{"compound": "Mo", "space_group": "Im-3m", "method": "DFT-PBEsol", "near-Fermi-level density of states (DOS, window half-width ≈ 0.2 eV) [states/eV per atom]": 0.613, "mean magnitude of the group velocity on the Fermi surface [10⁵ m/s]": 8.070, "Voigt–Reuss–Hill shear modulus [GPa]": 126.8, "Hill-averaged Young's modulus [GPa]": 331.0, "elastic stiffness constant C11 [GPa]": 500.6, "elastic stiffness constant C12 [GPa]": 175.1, "experiment": "shear modulus = 120 GPa (polycrystal, arc-cast), Young's modulus = 329 GPa (fibre), C11 = 441 GPa (cubic, single crystal, 298 K, adiabatic), C12 = 176 GPa (single crystal, 293 K, ultrasonic)"}
{"compound": "GeC", "space_group": "Fm-3m", "system": "on the lattice of SiC", "method": "DFT-r2SCAN", "calculated E_gap [eV]": 0.00}
{"compound": "GaAl2NAs2", "space_group": "P3m1", "method": "PET-MAD-S 1.6 (machine-learned potential)", "Voigt–Reuss–Hill shear modulus [GPa]": 41.82, "Hill-averaged Young's modulus [GPa]": 108.6, "elastic stiffness constant C11 [GPa]": 135.9, "elastic stiffness constant C12 [GPa]": 67.16, "elastic stiffness constant C13 [GPa]": 50.55, "elastic stiffness constant C33 [GPa]": 207.9}
{"compound": "Sr3GaPO7", "space_group": "P63mc", "method": "PBE0@PBE", "calculated minimum direct band gap [eV]": 5.367}
{"compound": "2H-copper indium oxide", "method": "GW (G0W0@PBEsol)", "calculated E_gap [eV]": 1.48}
{"compound": "MnFe", "space_group": "P4/nmm", "system": "under biaxial strain of -1.5% in the (001) plane", "method": "DFT-PBEsol", "relative change in the (001) interplanar spacing [%]": 2.130}
{"compound": "RbCd2BO3F2", "space_group": "R32", "method": "DFT-PBE", "harmonic mean of the directional hole effective masses [m0]": 2.258}
{"compound": "Zr4AlPb", "space_group": "P-6m2", "method": "PET-OMAD-S (machine-learned potential)", "formation energy [eV/atom]": -0.32}
{"compound": "2H-PbI2", "space_group": "P-3m1", "system": "-3% biaxial strain in the (0001) plane", "method": "rev-vdW-DF2", "strain energy Es [meV per atom]": 6.686, "average in-plane stress (σxx + σyy)/2 (tensile > 0) [GPa]": -0.873}
{"compound": "Ni3O4 spinel", "method": "DFT-PBEsol", "cell volume per atom [Å³/atom]": 9.2}
{"compound": "LiPbAlBi2", "space_group": "Pmmm", "method": "TPSS", "remark": "doubtful: the k-mesh, or the interpolation on it, may be too coarse", "near-Fermi-level density of states (DOS, window half-width ≈ 0.2 eV) [states/eV per atom]": 0.505}
{"compound": "Si2CGe", "space_group": "I-42d", "system": "+2% (001) biaxial strain, out-of-plane dimension fixed", "method": "PBE0@PBE", "calculated minimum direct band gap [eV]": 1.567}
{"compound": "VWN2", "space_group": "R-3m", "method": "LAK", "remark": "doubtful", "calculated E_gap [eV]": 0.00}
{"compound": "Mg4Al6O12S", "space_group": "I-43m", "system": "lattice fixed to that of Cd4Al6O12S", "method": "DFT-PBE", "average distance from each atom to its closest neighbor [angstrom]": 1.897, "average distance from the Mg site to its 3 nearest neighbors [angstrom]": 2.083}
{"compound": "CuSbBr2I2", "space_group": "P2/m", "system": "at 1.5 GPa", "method": "LDA+U", "calculated minimum direct band gap [eV]": 0.736}
{"compound": "Al4AsSb3", "space_group": "I-42m", "method": "DFT-PBEsol", "remark": "without LO-TO splitting", "highest Γ-point phonon frequency [cm-1]": 347}
{"compound": "NaLiTa2O6", "space_group": "R3", "method": "DFT-PBE", "crystallographic density Dx [g/cm^3]": 6.931, "average distance from each atom to its closest neighbor [angstrom]": 2.001, "unit-cell edge length a [angstrom]": 5.398, "average distance from the Ta site to its 3 nearest neighbors [angstrom]": 1.932}
{"compound": "AuCdGa4", "space_group": "Pmn21", "method": "DFT-PBEsol", "crystallographic density Dx [g/cm^3]": 8.484, "average distance from each atom to its closest neighbor [angstrom]": 2.634, "unit-cell edge length a [angstrom]": 3.987, "lattice parameter b [angstrom]": 7.656, "lattice parameter c [angstrom]": 7.544, "average distance from the Cd site to its 9 nearest neighbors [angstrom]": 2.950}
{"compound": "Ba3Sr3Ge2S2", "space_group": "P-4m2", "method": "DFT-PBE", "crystallographic density Dx [g/cm^3]": 3.782, "average distance from each atom to its closest neighbor [angstrom]": 3.074, "unit-cell edge length a [angstrom]": 5.745, "lattice parameter c [angstrom]": 11.76, "average distance from the Ge site to its 12 nearest neighbors [angstrom]": 4.104}
{"compound": "Co2FeAl", "space_group": "Fm-3m", "method": "r2SCAN+rVV10", "near-Fermi-level density of states (DOS, window half-width ≈ 0.2 eV) [states/eV per atom]": 0.234, "mean magnitude of the group velocity on the Fermi surface [10⁵ m/s]": 7.040, "spin polarisation in the vicinity of the Fermi level [%]": 55.98, "largest atomic spin magnetic moment [μ_B]": 2.893, "experiment": "CoFe0.5Al0.5 (Pm-3m): ordered moment = 2.68 μB (film, 10 nm, for Fe, 300 K, XMCD sum rules)"}
{"compound": "Mn2SO6", "space_group": "P42/mnm", "method": "PBE+U", "formation energy [eV/atom]": -1.58}
{"compound": "cubic gallium nitride", "system": "+3% strain applied along the [111] axis", "method": "r2SCAN+D3(BJ)", "cell volume per atom [Å³/atom]": 11.8, "experiment": "unstrained GaN (P63mc): volume = 11.52 Å³/atom (diffraction)"}
{"compound": "VMoGeSi3", "space_group": "Amm2", "method": "PET-MAD-S 1.6 (machine-learned potential)", "cell volume per atom [Å³/atom]": 13.3}
{"compound": "MgSc2NbO6", "space_group": "R32", "method": "DFT-r2SCAN", "N(EF) [states/eV per atom]": 0.380}